First-principles data

## VNiRhIr (space group Pmmm)
r2SCAN results
on-site magnetic moment m_V: -0.38 μ_B
on-site magnetic moment m_Ni: 0.53 μ_B
on-site magnetic moment m_Rh: 0.32 μ_B
on-site magnetic moment m_Ir: 0.25 μ_B

## Pt₅GaP (space group P4/mmm)
r2SCAN results
bulk elastic modulus: 237 GPa

## HfTiFeIr (space group F-43m)
r2SCAN results
Hf 5d partial density of states at the Fermi level per eV per Hf atom: 0.34
Ti 3d partial density of states at the Fermi level per eV per Ti atom: 0.47
Fe 3d partial density of states at the Fermi level per eV per Fe atom: 0.32
Ir 5d partial density of states at the Fermi level per eV per Ir atom: 0.11

## LaNi₂Pd₃ (space group P6/mmm)
r2SCAN results
magnetisation μ_0M: 0.15 T
P(E_F): -59 %

## Y₂IrSi₂ (space group C2/m)
r2SCAN results
total spin magnetic moment with spin-orbit coupling: 0.60 μB per formula unit

## ordered W₀.₅Mo₀.₅Ge₂ (space group P4/mmm)
r2SCAN results
L*: 80
CIE a*: 2
b* coordinate in CIELAB colour space: -3
CIELAB chroma C*: 3

## Sc₄NbN₅ (space group Immm)
r2SCAN results
mean atomic volume: 11.1 A^3/atom

## ScHCl (space group R-3m)
r2SCAN+rVV10 results
absorptance averaged over the solar spectrum in the opaque limit: 67 %
daylight transmission at 10 nm thickness: 50 %
spectral width of the indefinite-permittivity range: 0.17 eV
interband ε_2 averaged over 800–2500 nm: 6.6

## BaCo₂Al₉ (space group P6/mmm)
r2SCAN results
modulus of rigidity (G): 70.1 GPa
elastic modulus: 167 GPa
ν: 0.19
ρ_calc: 3.89 g/cm³
bulk modulus (K): 89.4 GPa
A^U: 0.12

## CaRhPtGa2 (space group P4/nmm)
r2SCAN results
interband contribution to ε_2 at 0.5 eV: 66
interband contribution to ε_2 at 0.75 eV: 45
interband contribution to ε_2 at 1 eV: 26
interband contribution to ε_2 at 1.25 eV: 24
interband contribution to ε_2 at 1.5 eV: 28
interband contribution to ε_2 at 2 eV: 19

## HfZrSbAs (space group P-3m1)
r2SCAN results
shortest Hf–As distance: 2.67 Å
shortest Zr–As distance: 2.68 Å
shortest Hf–Sb distance: 2.93 Å

## Fr₃NbF₇ (space group Cm)
r2SCAN results
on-site magnetic moment m_Nb: 0.51 μ_B

## Rb2NiPt2Se4 (space group Fmmm)
r2SCAN+rVV10 results
ΔH_f: -0.76 eV/atom

## GaC₅NH₅I₃ (space group P-1)
r2SCAN + spin-orbit coupling results
spin-splitting energy ΔE (VB): 0.00 meV
spin-splitting parameter α of the valence band: 0.00 eV Å
conduction-band spin splitting: 0.00 meV
conduction-band spin-splitting coefficient α: 0.00 eV Å

## SrMg₃SnN₄ (space group Cm)
r2SCAN results
m_e* along b: 0.21 m0
electron effective mass at 13° from the normal to the ab plane: 0.22 m0
electron effective mass in a direction tilted 13 degrees from the a axis: 0.26 m0

## ordered Sr₀.₅Ca₀.₅Si₂ (space group P-3m1)
r2SCAN results
main component V_zz of the EFG tensor at Sr: 1.39 ×10²¹ V/m²
EFG asymmetry parameter η at the Sr site: 0.00
unsigned quadrupole coupling constant (QCC) of Sr: 10.2 MHz
maximum strontium nuclear quadrupole resonance (NQR) frequency: 1.71 MHz
main component V_zz of the EFG tensor at Ca: 1.25 ×10²¹ V/m²
EFG asymmetry parameter η at the Ca site: 0.00

## DyFeGe₂O₇ (space group C2/m)
r2SCAN+U results
remark: 4f levels left out; 4f moments left out
first-order pressure coefficient of the electronic gap: -4.9 meV/GPa
calculated volume deformation potential of the band gap a_V: 0.51 eV
calculated volume deformation potential of the minimum direct band gap: 0.31 eV
log-log slope of magnetic moment versus volume: 0.04
bulk modulus (K): 105 GPa

## Y₃IrAg₂In₃ (space group P-62m)
r2SCAN results
interband contribution to ε_2 at 3 eV: 8.2
interband contribution to ε_2 at 5 eV: 6.9

## Sc₂Ir₅SnSi₂ (space group P4/mbm)
r2SCAN results
shortest Ir–Si distance: 2.39 Å
shortest Sc–Si distance: 2.69 Å
shortest Ir–Sn distance: 2.76 Å

## Cs2CaCe2Se6 (space group C2/m)
r2SCAN+rVV10 results
unsigned quadrupole coupling constant (QCC) of Ca: 0.957 MHz
maximum calcium nuclear quadrupole resonance (NQR) frequency: 0.204 MHz
main component V_zz of the EFG tensor at Ce: 5.22 ×10²¹ V/m²
EFG asymmetry parameter η at the Ce site: 0.05

## MgBr₂·H₂O (space group Pnma)
r2SCAN+rVV10 results
electron DOS effective mass: 0.32 m0
effective density of states at the conduction band edge at 300 K: 4.6e+18 cm⁻³
energy separation to the next conduction band: 1.20 eV
hole effective mass m_p*: 2.3 m0
hole density-of-states effective mass: 3.8 m0
effective density of states for holes at T = 300 K: 1.9e+20 cm⁻³

## Rb₂NpBr₄F₂ (space group C2/m)
r2SCAN+U results
ΔE_hull: 33 meV atom⁻¹
ρ_calc: 4.55 g/cm³

## Li4PbPdO6 (space group C2)
r2SCAN shifted to the HSE06 gap results
refractive index approximately perpendicular to (001) at a wavelength of 589 nm: 2.24
refractive index at 589 nm for light polarized at 3° to a: 2.34
n_b(589 nm): 2.37

## C2H5NS (space group P21/c)
r2SCAN+rVV10 results
mean atomic volume: 10.1 A^3/atom
experiment: volume = 10.51 Å³/atom (100 K, diffraction)

## La5Ag2C2 (space group Pbam)
r2SCAN results
La 5d partial density of states at the Fermi level per eV per La atom: 0.88
La 4f partial density of states at the Fermi level per eV per La atom: 0.098
Ag 4d partial density of states at the Fermi level per eV per Ag atom: 0.043
C 2p partial density of states at the Fermi level per eV per C atom: 0.28

## Ba₂AgSbO₆ (space group I4/m)
r2SCAN results
calculated volume deformation potential of the minimum direct band gap: -1.09 eV
bulk modulus (K): 108 GPa

## C16H11Cl3O5 (space group P-1)
r2SCAN+rVV10 results
hole effective mass m_h* at 2° from [100]: 4.2 m0
effective hole mass along a direction 3 degrees from the crystallographic b axis: 20 m0

## KCu₃O₂(AsO₄)₂ (space group C2/m)
r2SCAN results
main component V_zz of the EFG tensor at K: -2.35 ×10²¹ V/m²
EFG asymmetry parameter η at the K site: 0.66
unsigned quadrupole coupling constant (QCC) of K: 3.43 MHz
maximum potassium nuclear quadrupole resonance (NQR) frequency: 1.84 MHz
main component V_zz of the EFG tensor at As: -8.22 ×10²¹ V/m²
EFG asymmetry parameter η at the As site: 0.86

## Bi₄MnSe₇ (space group Cm)
r2SCAN+rVV10 results
highest spin moment in any atom-centred sphere: 4.34 μ_B

## base-centered orthorhombic (BCO) TiNi
r2SCAN results
bulk elastic modulus: 168 GPa
experiment: TiNi (phase not stated): bulk modulus = 140 GPa

## Zr₃Cu₄Si₄ (space group Immm)
r2SCAN results
elastic stiffness C11: 278 GPa
elastic stiffness C12: 118 GPa
elastic stiffness C13: 86.1 GPa
elastic stiffness C22: 257 GPa
elastic stiffness C23: 78.5 GPa
elastic stiffness C33: 310 GPa

## SrAu9Bi2 (space group R-3m)
r2SCAN results
real permittivity ε′ at 633 nm: -0.90
imaginary part of the dielectric constant at a wavelength of 633 nm: 20